Computed values

Within r²SCAN, SrCa2F6 [P-31m] (-0.8% biaxial strain in the (0001) plane) is found to have a calculated band gap of 7.54 eV.
Within LDA, Ni4Cu3 [R3, no. 146] is found to have a density of states within about 0.2 eV of the Fermi level of 1.182 states/eV per atom, a spin polarisation near the Fermi level of -48.22 % and a largest spin moment on one atom of 0.334 μB.
Within r2SCAN+D3(BJ), TiPtSSe3 [Pm] (+0.75% biaxial strain in the (100) plane) (remark: without LO-TO splitting) is found to have a highest zone-center phonon frequency of 416 cm-1.
W5Ru3 [Pm, no. 6] was studied in PBEsol, where its elastic Debye temperature equals 337.5 K.
Within HSE06, YSc2AlN4 [R-3m, no. 166] ((10-10) plane strained biaxially by +1.6%) is found to have a lowest optical phonon at the zone centre (negative if imaginary) of 120.2 cm⁻¹.
Within mBEEF, Y2VAsO8 [I-4m2] is found to have a mean electron effective mass of 2.33 m_e.
HfSe2 [Pbca] was studied in r²SCAN, where its lattice constant a equals 6.465 Å, its lattice constant b equals 12.57 Å, its lattice constant c equals 6.708 Å, its density equals 8.197 g/cm³ and its mean distance to the nearest neighbour equals 2.654 Å. As measured, HfSe2 (P-3m1) has a density of 7.46 g/cm³.
Cu3N [Pm-3m, no. 221] ((110) plane strained biaxially by +2.4%, remaining dimensions unchanged) was studied in PBEsol (remark: without LO-TO splitting), where its highest zone-center phonon frequency equals 635 cm-1. In experiments on Cu3N (cubic anti-ReO3, Pm-3m), the highest zone-centre phonon is 629.1 cm⁻¹ (film, FTIR reflectivity and transmissivity).
Within HSE06, MgLaCo2P2 [P-3m1, no. 164] is found to have a density of states within about 0.2 eV of the Fermi level of 0.425 states/eV per atom.
Within PBEsol, NaBaTeF [P4/nmm] is found to have a shear modulus (Hill average) of 18.15 GPa, a Young's modulus (Hill average) of 46.48 GPa, an elastic constant C11 of 64.91 GPa, an elastic constant C12 of 18.60 GPa and an elastic constant C13 of 27.42 GPa.
Within r²SCAN, PdNiGe [P4/nmm] (+1% uniaxial strain along [001]) is found to have a phonon-limited resistivity at 300 K of 12.2 μΩ cm.
BaCdAl2Si [Imm2] was studied in r²SCAN, where its density of states within about 0.2 eV of the Fermi level equals 0.231 states/eV per atom.